According to DFT (PBEsol), a neutral W vacancy in orthorhombic WPt$_3$ (space group Pmmn, No. 59) (in the tungsten-rich limit, using a cell of 32 atoms) has a formation energy of 2.04 eV.
At the HSE06 hybrid DFT level, the (100) facet of tetragonal ZrNiCuSi$_2$ (space group I-4m2, No. 119) (3.7-Å-thick slab) (remark: doubtful: it includes the strain energy of another functional's geometry) shows a surface energy of 2.11 J/m².
At the DFT (PBEsol) level, substitutional Rh on the Pt site (next to 4 Cu and 8 Pt) in tetragonal Pt$_6$CuSb (space group P4/mmm, No. 123) (1 in every 24 substituted) shows a density of states within about 0.4 eV of the Fermi level of 0.748 states/eV per atom.
According to r2SCAN meta-GGA, monoclinic BaRuCoO$_5$ (space group C2/c, No. 15) (remark: doubtful) has a formation energy of -1.70 eV per atom.
At the r²SCAN+rVV10 level, a neutral O vacancy (site 3 of 4) in monazite-type calcium sulfate (space group P2$_1$/c, No. 14) (24-atom supercell) shows a calculated widest gap near the Fermi level of 5.951 eV and a calculated gap between filled and empty levels of 5.951 eV.
According to GAM, the (100) surface of Ca3Ga2Ge2 (space group Immm) (10.1 Å film) (remark: doubtful: it includes the strain energy of another functional's geometry) has a surface energy of 0.80 J/m².
According to DFT (PBEsol), substitutional Cl on the Se site (site 1 of 2) in orthorhombic ordered HgS$_{0.25}$Se$_{0.75}$ (space group Pmn2$_1$, No. 31) (1 in every 12 substituted) has a substitution energy of -0.20 eV.
According to HSE06 hybrid DFT, neutral antisite Re on the Nb sublattice (site 2 of 2) in orthorhombic Nb$_2$MoReSe$_8$ (space group Pmm2, No. 25) (24-atom supercell) has a density of states within about 0.4 eV of the Fermi level of 0.228 states/eV per atom.
At the optB88-vdW level, tetragonal WPdNi$_6$ (space group P4/mmm, No. 123) shows a density of states within about 0.4 eV of the Fermi level of 1.053 states/eV per atom.
According to HSE06 hybrid DFT, the (110) facet of tetragonal Sr$_5$AgZn$_4$ (space group P4/mmm, No. 123) (10.7-Å-thick slab) has a work function of 2.65 eV.
According to r2SCAN meta-GGA, Mo substituting for Pt in Pt2Al3 (space group P-3m1) (1 in 18) has a lattice constant a of 4.212 Å, a lattice constant c of 5.217 Å, a mean distance from the doped site to its 11 nearest neighbours of 2.699 Å and a change in volume per atom of 0.579 %.
At the HSE06 hybrid DFT level, tetragonal YTiIr$_2$Al (space group I-4m2, No. 119) shows a density of states within about 0.2 eV of the Fermi level of 0.530 states/eV per atom.
At the DFT-LDA level, rhombohedral Pt$_3$Cu$_2$ (space group R-3m, No. 166) (remark: doubtful: it includes the strain energy of another functional's geometry) shows a formation energy of -0.08 eV per atom.
At the r2SCAN meta-GGA level, monoclinic ordered Cd$_{0.5}$Zn$_{0.5}$Te$_{0.375}$S$_{0.625}$ (space group Cm, No. 8) (remark: doubtful: it includes the strain energy of another functional's geometry) shows an energy of mixing from CdZnTe2 and CdZnS2 in the P3m1 structure of 33.25 meV/atom.
According to DFT (PBEsol), orthorhombic Ti$_3$PdAl$_2$ (space group Cmmm, No. 65) has a volume of 15.4 Å³ per atom.
According to HSE06 hybrid DFT, ZrPd6Si4 (space group P-6m2) has a density of states within about 0.4 eV of the Fermi level of 0.307 states/eV per atom.
At the DFT (PBEsol) level, trigonal Y$_3$Sb$_2$Se (space group P-3m1, No. 164) (remark: without LO-TO splitting) shows a highest zone-center phonon frequency of 188 cm⁻¹.
According to DFT (PBEsol), substitutional Te on the Se site (site 1 of 3) in a sheet of gallium selenide (GaSe) (1 in every 18 substituted) has a substitution energy of 0.52 eV.
According to DFT-LDA, the (110) facet of tetragonal MgScNi (space group P4/mmm, No. 123) (9.0-Å-thick slab) (remark: doubtful: it includes the strain energy of another functional's geometry) has a surface energy of 1.30 J/m².
At the r2SCAN meta-GGA level, neutral antisite In on the Mg sublattice (site 2 of 2) in monoclinic SrMg$_6$In$_6$ (space group C2/m, No. 12) (pure-element reservoirs, 26-atom supercell) shows a formation energy of 0.15 eV.
When undoped SnC2N2S2 (P-1) is measured, the optical gap is 3.37 eV (powder, diffuse reflectance). According to r²SCAN+rVV10, substitutional As on the S site (site 1 of 2) in triclinic SnC$_2$N$_2$S$_2$ (space group P-1, No. 2) (1 in every 8 substituted) has a calculated widest gap near the Fermi level of 1.573 eV and a calculated gap between filled and empty levels of 0.479 eV.
According to r2SCAN meta-GGA, the (11-20) facet of hexagonal Ca$_2$AgAuAs$_2$ (space group P-6m2, No. 187) (4.4-Å-thick slab) has an ionization potential of 4.07 eV.
At the DFT (PBEsol) level, neutral antisite La on the Rb sublattice (site 2 of 2) in rhombohedral Rb$_3$LaCl$_6$ (space group R-3, No. 148) (pure-element reservoirs, 30-atom supercell) shows a formation energy of 1.77 eV.
At the SCAN+rVV10 level, substitutional Bi on the Sr site in tetragonal BaSr$_2$AlO$_4$F (space group I4/mcm, No. 140) (1 in every 8 substituted) (remark: doubtful: it includes the strain energy of another functional's geometry) shows a substitution energy of 6.79 eV.
At the DFT (PBEsol) level, the (10-10) facet of trigonal Ag$_2$CrO$_2$ (space group P-3m1, No. 164) (7.6-Å-thick slab) shows a work function of 4.49 eV.
According to DFT (PBEsol), substitutional S on the I site in a sheet of Ca$_2$MnI$_6$ (1 in every 24 substituted) has a substitution energy of 0.97 eV.
According to HSE06 hybrid DFT, the (100) facet of monoclinic CoAu$_3$Cu$_2$Sn$_6$ (space group C2/m, No. 12) (6.5-Å-thick slab) (remark: doubtful: it includes the strain energy of another functional's geometry) has a surface energy of 0.87 J/m².
According to optB88-vdW, the (101) facet of tetragonal Ta$_5$Mo$_4$Pt (space group P4/mmm, No. 123) (9.5-Å-thick slab) has a work function of 3.97 eV.
At the DFT-LDA level, the (10-10) surface of YScSb2 (space group P-3m1) (14.5 Å film) shows a density of states within about 0.2 eV of the Fermi level of 0.188 states/eV per atom.
According to r²SCAN+D3(BJ), substitutional In on the Sn site in trigonal ZrTiSnSe$_6$ (space group P3m1, No. 156) (1 in every 4 substituted) has a lattice constant a of 3.724 Å, a lattice constant c of 18.30 Å, a mean distance from the doped site to its 6 nearest neighbours of 2.714 Å and a change in volume per atom of -0.689 %.
At the HSE06 hybrid DFT level, a neutral La vacancy in tetragonal LaSc$_2$Ga$_2$ (space group I4/mmm, No. 139) (25-atom supercell) shows a density of states within about 0.4 eV of the Fermi level of 0.696 states/eV per atom.
According to DFT-LDA, substitutional Ta on the W site in cubic WZn$_6$ (space group Fm-3m, No. 225) (1 in every 4 substituted) (remark: doubtful: it includes the strain energy of another functional's geometry) has a substitution energy of 0.34 eV.